DFT results

MgZn5S3Se3 (P3m1), -1.2% biaxial strain in the (0001) plane by PBEsol (remark: without LO-TO splitting) -> highest zone-center phonon frequency 368 cm-1
orthorhombic intermetallic VRuPtAu (#47) by r2SCAN (remark: doubtful; without LO-TO splitting) -> highest zone-center phonon frequency 210 cm-1
tetragonal intermetallic WCo₂Al₃ (#123) by LDA (remark: without LO-TO splitting) -> highest zone-center phonon frequency 398 cm-1
Hf4SiC2P (P-6m2) by PBEsol (remark: without LO-TO splitting) -> highest zone-center phonon frequency 560 cm-1
rhombohedral bismuth telluride by rVV10 (remark: without LO-TO splitting) -> highest zone-center phonon frequency 133 cm-1; vs measured: highest zone-centre phonon 134 cm⁻¹ (single crystal, 298 K, A1g Raman mode, bulk, Raman spectroscopy)
tetragonal CdCu₂GeTe₄ (#121), +1.6% uniaxial strain along [001], other dimensions held by r2SCAN (remark: without LO-TO splitting) -> highest zone-center phonon frequency 217 cm-1
monoclinic AsGe₅W₃ (#5) by PET-MAD-S 1.6 (machine-learned potential) (remark: without LO-TO splitting) -> highest zone-center phonon frequency 260 cm-1
orthorhombic ordered Sc₀.₈In₀.₂N (#71) by r2SCAN (remark: without LO-TO splitting) -> highest zone-center phonon frequency 638 cm-1
tetragonal Ba₂HfS₂Se₂ (#139), +2.4% biaxial strain in the (001) plane, other dimensions held by rVV10+SOC (remark: without LO-TO splitting) -> highest zone-center phonon frequency 290 cm-1
rhombohedral ordered Si₀.₅Ge₀.₂₅Sn₀.₂₅ (#166) by PET-MAD-S 1.6 (machine-learned potential) (remark: without LO-TO splitting) -> highest zone-center phonon frequency 471 cm-1
CdGa2Se4 (P-42m) by PET-OMAD-S+D3(BJ) (machine-learned potential) (remark: without LO-TO splitting) -> highest zone-center phonon frequency 267 cm-1; vs measured: CdGa2Se4 (I-4): highest zone-centre phonon 257 cm⁻¹ (single crystal, room-temperature Raman)
cubic intermetallic PtAg₃ (#221), +2% uniaxial strain along [001], other dimensions held by HSE06 (remark: without LO-TO splitting) -> highest zone-center phonon frequency 165 cm-1
trigonal ordered ZnS₀.₅Te₀.₅ (#156) by PET-MAD-S 1.6 (machine-learned potential) (remark: without LO-TO splitting) -> highest zone-center phonon frequency 326 cm-1
tetragonal intermetallic TiCoAl₂ (#123) by PBEsol (remark: without LO-TO splitting) -> highest zone-center phonon frequency 362 cm-1
NaICl6 (R-3) by vdW-DF-C09 (remark: without LO-TO splitting) -> highest zone-center phonon frequency 291 cm-1
tetragonal ordered Sr₀.₅Ca₀.₅O (#123), on the lattice of CaCdO2 by r2SCAN (remark: without LO-TO splitting) -> highest zone-center phonon frequency 473 cm-1
L21 Fe₂GaMn by HSEsol (remark: not the ground state; doubtful; without LO-TO splitting) -> highest zone-center phonon frequency 208 cm-1
rhombohedral calcium zirconate (#161) by SevenNet-0+D3(BJ) (machine-learned potential) (remark: without LO-TO splitting) -> highest zone-center phonon frequency 744 cm-1
tetragonal ordered CaS₀.₇₅Se₀.₂₅ (#123) by r2SCAN (remark: without LO-TO splitting) -> highest zone-center phonon frequency 286 cm-1
monoclinic CdHgMn₂S₃Se (#6) by r2SCAN (remark: not the ground state; without LO-TO splitting) -> highest zone-center phonon frequency 291 cm-1
TiMoN2 (Pnnm) by PBEsol (remark: without LO-TO splitting) -> highest zone-center phonon frequency 647 cm-1
monoclinic Cd₂Cs₂Po₂S (#12) by PBEsol (remark: without LO-TO splitting) -> highest zone-center phonon frequency 314 cm-1
S (Cmcm) by optB88-vdW (remark: without LO-TO splitting) -> highest zone-center phonon frequency 691 cm-1; vs measured: S (Fddd): highest zone-centre phonon 477 cm⁻¹ (the highest of the modes with A_g symmetry, below 20 K, by vibrational spectroscopy)
orthorhombic Sb₂Sc₃Se (#71), -1.2% uniaxial strain along [100] by PBEsol (remark: without LO-TO splitting) -> highest zone-center phonon frequency 249 cm-1
trigonal lanthanum scandium copper oxide (LaScCu₂O₄) (#164), on the lattice of YScCu2O4 by r2SCAN (remark: without LO-TO splitting) -> highest zone-center phonon frequency 795 cm-1
cubic HNTi (#216) by HSE12 (remark: without LO-TO splitting) -> highest zone-center phonon frequency 1173 cm-1
orthorhombic intermetallic Mn₂Co₃Al (#65) by PET-OMat-S (machine-learned potential) (remark: without LO-TO splitting) -> highest zone-center phonon frequency 360 cm-1
tetragonal beryllium magnesium cadmium telluride (BeMgCd₂Te₄) (#111) by PBEsol (remark: without LO-TO splitting) -> highest zone-center phonon frequency 410 cm-1
hexagonal cadmium mercury sulfide (Cd₂HgS₃) (#186) by HSE06 (remark: without LO-TO splitting) -> highest zone-center phonon frequency 294 cm-1
hexagonal F₂IK (#194), +3% biaxial strain in the (10-10) plane, other dimensions held by WC (remark: without LO-TO splitting) -> highest zone-center phonon frequency 455 cm-1
rhombohedral As₂SSe₂ (#166), +1.5% biaxial strain in the (0001) plane by CHGNet 0.3.0+D3(BJ) (machine-learned potential) (remark: without LO-TO splitting) -> highest zone-center phonon frequency 206 cm-1
zinc-blende boron phosphide, +1.5% shear strain between [110] and [001] by PBEsol+D3(BJ) (remark: without LO-TO splitting) -> highest zone-center phonon frequency 836 cm-1; vs measured: unstrained BP (zinc blende, F-43m): highest zone-centre phonon 794 cm⁻¹ (300 K, Raman scattering)